Computed values

PbMgC2O6 (space group R-3), on the lattice of BaMgC2O6
functional: DFT-r2SCAN
calculated smallest direct gap: 4.844 eV

Ga2AlN3 (space group C2221, No. 20)
functional: evGW0@PBEsol
calculated smallest direct gap: 3.921 eV
experiment: Ga2AlN3 (alloy, P63mc): band gap 4.09 eV (film, photoluminescence peak)